{"formula": "tetragonal Ga2Rh5Y3", "sg": "P4/mbm, no. 127", "xc": "r²SCAN", "enthalpy of formation [eV/atom]": -0.9}
{"formula": "macedonite (lead titanate)", "xc": "r2SCAN+rVV10", "enthalpy of formation [eV/atom]": -2.6, "measured": "formation enthalpy = -1145.2 kJ/mol (tetragonal, 298 K)"}
{"formula": "monoclinic CrFeY2O6", "sg": "P21/c, no. 14", "xc": "r2SCAN+U", "enthalpy of formation [eV/atom]": -3.0}
{"formula": "Cu3GaS4", "sg": "I-42m", "xc": "r²SCAN", "enthalpy of formation [eV/atom]": -0.5}
{"formula": "cubic Ga7InSb8", "sg": "F-43m, no. 216", "xc": "r²SCAN", "enthalpy of formation [eV/atom]": -0.2}
{"formula": "LuTaO4", "sg": "Pbcn", "xc": "r2SCAN+rVV10", "enthalpy of formation [eV/atom]": -3.5}
{"formula": "monoclinic aluminum tantalate (AlTaO4)", "sg": "C2/m, no. 12", "xc": "HSEsol", "enthalpy of formation [eV/atom]": -3.1}
{"formula": "tetragonal Ga2AgMg5", "sg": "I4/mcm, no. 140", "xc": "r²SCAN", "enthalpy of formation [eV/atom]": -0.1}
{"formula": "AgTe5", "sg": "Cmcm", "xc": "optB86b-vdW", "enthalpy of formation [eV/atom]": 0.0}
{"formula": "GdNi3", "sg": "R-3m", "xc": "r²SCAN", "enthalpy of formation [eV/atom]": -0.3}
{"formula": "La12Ag3MgGaGe3S28", "sg": "P3", "case": "no spin", "xc": "r2SCANh", "enthalpy of formation [eV/atom]": -1.9}
{"formula": "monoclinic Pd2Ba5", "sg": "C2/c, no. 15", "xc": "r²SCAN", "enthalpy of formation [eV/atom]": -0.4}
{"formula": "triclinic Ni3LiO4", "sg": "P-1, no. 2", "xc": "r²SCAN", "enthalpy of formation [eV/atom]": -1.4}
{"formula": "cubic PtZr26P27", "sg": "Fm-3m, no. 225", "xc": "r²SCAN", "enthalpy of formation [eV/atom]": -1.4}
{"formula": "trigonal Ru3V2Mg", "sg": "P-3m1, no. 164", "xc": "r2SCAN+rVV10", "enthalpy of formation [eV/atom]": -0.3}
{"formula": "Ti2Ag", "sg": "I4/mmm", "xc": "GGA-PBEsol", "enthalpy of formation [eV/atom]": -0.1, "measured": "formation enthalpy = -6.901 kJ/mol (powder, direct synthesis calorimetry)"}
{"formula": "Ti2ON2", "sg": "P1", "xc": "r²SCAN", "enthalpy of formation [eV/atom]": -2.1}
{"formula": "stillwellite-type BaBAsO5", "xc": "r²SCAN", "enthalpy of formation [eV/atom]": -2.4}